Computed values

GGA-PBEsol gives WHf2B2 (P4/mbm, tetragonal) a softest optical mode frequency at q = 0 (negative if unstable) of 118.6 cm-1, a phonon contribution to the basal-plane electrical resistivity at room temperature of 18.97 μΩ-cm, a phonon contribution to the c-axis resistivity at room temperature of 8.605 μΩ-cm, a λ_ep of 0.330 and an electron mean free path λ (300 K) of 8.831 nm.
GGA-PBEsol predicts that ZnAuTi (P-3m1, trigonal) (constrained to the TiRhZn lattice) has an electrical resistivity at 300 K of 21.8 μΩ-cm.
r²SCAN-L predicts that Hf3TiCN3 (Pmm2) (on the lattice of Hf3ZrCN3) (remark: doubtful: the k-mesh, or the interpolation on it, may be too coarse) has a D(E) averaged from about 0.2 eV below to about 0.2 eV above E_F of 0.352 states/eV per atom.
SevenNet-l3i5+D3(BJ) (machine-learned potential) gives LiGaSeS (I212121) a volume of 21.0 Å³/atom.
GGA-PBEsol predicts that SnIr2MnSc2 (P-3m1, trigonal) has a softest optical mode frequency at q = 0 (negative if unstable) of 87.46 cm-1.
PET-OMAD-S (machine-learned potential) gives Au2Ru3OsSc6 (I4mm, tetragonal) a VRH shear modulus G of 55.77 GPa, a Young's modulus (Voigt–Reuss–Hill average) of 146.8 GPa, a frequency of the highest optical mode at Γ in the computed cell of 319.4 cm-1, a formation energy referenced to the P4/mmm phases of Sc3Ru2Au and Sc3Os2Au of 0.674 meV atom⁻¹, a Poisson's ratio (Voigt–Reuss–Hill average) of 0.316 and a polycrystalline longitudinal elastic wave velocity v_l of 4.665 km s⁻¹.
r²SCAN predicts that ZnSiN2 (R3m, rhombohedral) (constrained to the ZnGeN2 lattice) (remark: without LO-TO splitting) has a maximum zone-center phonon frequency (no LO-TO splitting) of 953 cm-1.
HSE06 gives NbAgCo4 (F-43m) (on the lattice of NbAgCu4) (remark: doubtful: the run may have ended in a false, metastable or unconverged electronic or spin state; without LO-TO splitting) a maximum zone-center phonon frequency (no LO-TO splitting) of 359 cm-1.
PET-OMAD-S (machine-learned potential) gives ScLiK2I2Br4 (I4/m, tetragonal) (under biaxial strain of -0.75% in the (110) plane) a volume of 30.6 Å³/atom.
TASK gives GaRu3 (I4/mmm, tetragonal) (constrained to the Mn3Ga lattice) a calculated VBM–CBM gap of 0.00 eV.
MACE-MPA-0 (machine-learned potential) predicts that CuZr3N (Pmmm) has a softest optical mode frequency at q = 0 (negative if unstable) of 58.41 cm-1.
PET-MAD-S 1.6 (machine-learned potential) predicts that BaAsH (R3m, rhombohedral) has a softest optical mode frequency at q = 0 (negative if unstable) of 100.5 cm-1.
HSE06 predicts that SnHf4C2Se (P-6m2, hexagonal) has a D(E) averaged from about 0.2 eV below to about 0.2 eV above E_F of 0.266 states/eV per atom.
r²SCAN predicts that ordered MgMnSi0.75Ge0.25 (I4mm, tetragonal) (uniaxial strain ε = +0.5% along [110]) (remark: not the ground state; doubtful: the cells may be in different spin or electronic states, so their differences needn't come from the stated change) has a D(E) averaged from about 0.4 eV below to about 0.4 eV above E_F of 0.528 states/eV per atom, a spin polarisation near the Fermi level of -1.53 %, a maximum site-projected spin moment of 3.155 μ_B, a strain energy of -0.447 meV atom⁻¹ and a σ (uniaxial, tension positive) of -1.702 GPa.
GGA-PBEsol predicts that Ti3Cu4 (I4/mmm) (remark: without LO-TO splitting) has a maximum zone-center phonon frequency (no LO-TO splitting) of 322 cm-1.
GGA-PBEsol predicts that PbRhHfLi (F-43m, cubic) has a volume of 16.8 Å³/atom.
r²SCAN gives RuWHfC (P-6m2, hexagonal) (constrained to the TiWRuC lattice) a mean distance to the closest neighbouring atom of 2.254 Å and a mean Hf-site bond distance (CN = 3) of 2.184 Å.
optB88-vdW gives SiPtO4 (Cmmm, orthorhombic) a volume of 9.7 Å³/atom.
LDA predicts that Co4Ir3Ni (C222, orthorhombic) has a calculated VBM–CBM gap of 0.00 eV.
GGA-PBEsol gives ordered Ge0.3Si0.7 (R3m, rhombohedral) (under biaxial strain of +0.75% in the (0001) plane) a softest optical mode frequency at q = 0 (negative if unstable) of 60.64 cm-1.
r²SCAN gives chalcopyrite ZnSiP2 (uniaxial strain ε = -1% along [110]) an ε(0) of 11.2. Measurements on unstrained ZnSiP2 (I-42d) find a static permittivity of 11.52 (average over crystal directions).
PET-MAD-S 1.6 (machine-learned potential) predicts that KSnAs (P3m1) (remark: without LO-TO splitting) has a maximum zone-center phonon frequency (no LO-TO splitting) of 206 cm-1.
LDA gives Li5PS (P4/mmm) a hole conductivity effective mass (directional harmonic mean) of 0.433 m0.
SG4 gives Cu3Pt2Ba (P6/mmm, hexagonal) a volume of 17.3 Å³/atom.
GGA-PBEsol predicts that SnEuSeTe (R-3m, rhombohedral) (remark: doubtful) has a c of 42.77 Å.
LDA+SOC predicts that Heusler GaNi2Ta (constrained to the HfNi2Ga lattice) has a magnetic moment per atom of 0.00 Bohr magnetons per atom.
r²SCAN gives ZnS (P3m1, trigonal) a unit-cell edge length a of 3.808 Å, a c of 24.94 Å, a crystal density of 4.133 g/cm³, a mean distance to the closest neighbouring atom of 2.333 Å, a smallest first-neighbour distance of sulfur of 2.332 Å and a distance from sulfur to the furthest atom in its first coordination sphere of 2.338 Å. When ZnS (phase not stated) is measured, the density is 4.1 g/cm³ (Ag-activated, small amount).
r²SCAN predicts that LaCaBa10 (I4/mmm, tetragonal) (under biaxial strain of +1% in the (100) plane) has a c of 30.53 Å, a crystal density of 3.536 g/cm³, a mean distance to the closest neighbouring atom of 4.225 Å, a smallest first-neighbour distance of lanthanum of 4.098 Å, a distance from lanthanum to the furthest atom in its first coordination sphere of 4.142 Å and an out-of-plane strain normal to (100) of -0.433 %.
GGA-PBEsol predicts that ZnMg3RbPAs2 (Pmm2, orthorhombic) (constrained to the CsMg3ZnPAs2 lattice) (remark: doubtful) has an average high-frequency dielectric constant of 8.193 and a direction-averaged n(0) of 2.862.
MACE-MPA-0 (machine-learned potential) predicts that AlLa2Si (Pmc21, orthorhombic) (remark: without LO-TO splitting) has a maximum zone-center phonon frequency (no LO-TO splitting) of 284 cm-1.
EAM (force field) gives Ag4Pt3Pd2 (Fmm2, orthorhombic) a VRH shear modulus G of 49.14 GPa, a Young's modulus (Voigt–Reuss–Hill average) of 134.3 GPa, a frequency of the highest optical mode at Γ in the computed cell of 185.8 cm-1, a formation energy referenced to the I4/mmm phases of Pd5Ag4 and Pt5Ag4 of 36.15 meV atom⁻¹, a Poisson's ratio (Voigt–Reuss–Hill average) of 0.366 and a polycrystalline longitudinal elastic wave velocity v_l of 3.967 km s⁻¹.
r²SCAN predicts that zinc-blende BeSe (F-43m) (+0.5% biaxial strain in the (001) plane) has a calculated VBM–CBM gap of 3.06 eV. Experiment gives unstrained BeSe (F-43m) a band gap of 4.0 eV.